Measurements on Cd4As2I3 (Pa-3) find a volume of 30.46 Å³/atom (diffraction). Cd4As2I3 in Pa-3 was studied in B3LYP, where its volume equals 34.1 Å³ per atom. Within optB86b-vdW, calcite-type cadmium carbonate is found to have a computed band gap of 2.83 eV. As measured, Hf (P63/mmc) has a volume of 22.35 Å³/atom (diffraction). Within PBE, hcp hafnium in P63/mmc, no. 194 is found to have a volume of 22.5 Å³ per atom. As measured, K2SO4 (Pnma) has a formation enthalpy of -1437.8 kJ/mol (arcanite, 298 K). Within PBE, orthorhombic potassium sulfate in Pnma, no. 62 is found to have a formation energy of -1.87 eV per atom. As measured, NaF (Fm-3m) has a = 4.634 Å (fcc, 299 K). Within HSE06, rock-salt sodium fluoride is found to have a lattice constant a of 4.642 Å. Measurements on Ag3CuS2 (I41/amd) find a band gap of 1.05 eV (jalpaite, 298 K, direct). Within B3LYP, jalpaite (Ag3CuS2) is found to have a computed band gap of 1.37 eV. orthorhombic calcium gallate in Pna21, no. 33 was studied in revPBE+D3, where its electronic permittivity equals 3.53. In experiments on Cl3CsIn (I4/m), the optical gap is 3.0 eV (charge-ordered distorted double perovskite, 300 K, optical absorbance). Within G0W0 from r²SCAN, tetragonal Cl3CsIn in I4/m, no. 87 (geometry optimized at the r²SCAN+rVV10 level) is found to have a computed least direct gap of 3.69 eV. In the lab, AlPd (phase not stated) shows a formation enthalpy of -185 kJ/mol. Within PBEsol, CsCl-type AlPd is found to have a formation energy of -0.90 eV per atom. Experiment gives Ag (Fm-3m) a C44 of 45.4 GPa (cubic, 298 K). fcc silver was studied in HSE06+D3, where its elastic constant C33 equals 141 GPa, its elastic constant C44 equals 61.3 GPa and its elastic constant C66 equals 61.3 GPa. Experimentally, NaBr (Fm-3m) has a volume of 26.64 Å³/atom (diffraction). Within RPBE, rock-salt sodium bromide is found to have a volume of 29.7 Å³ per atom. rhombohedral Na3Li(SO4)2·6H2O in R3c, no. 161 was studied in LAK, where its volume equals 9.3 Å³ per atom. Experimentally, W18O49 (P2/m) has a formation enthalpy of -13800 kJ/mol (monoclinic). monoclinic violet tungsten oxide in P2/m, no. 10 was studied in rVV10, where its formation energy equals -2.32 eV per atom. As measured, PrScO3 (Pnma) has a band gap of 4.74 eV. orthorhombic praseodymium scandate in Pnma, no. 62 (at the r2SCAN geometry) was studied in DD-RSH-CAM (remark: 4f levels left out), where its computed band gap equals 7.38 eV. Experimentally, BaGa4Se7 (Pc) has a band gap of 2.64 eV. monoclinic BGSe in Pc, no. 7 (geometry optimized at the r²SCAN+rVV10 level) was studied in mTASK, where its computed band gap equals 2.98 eV. When Ba(N3)2 (P21/m) is measured, the static permittivity is 7.7. Within PBE, monoclinic barium azide in P21/m, no. 11 is found to have a static dielectric constant of 8.1.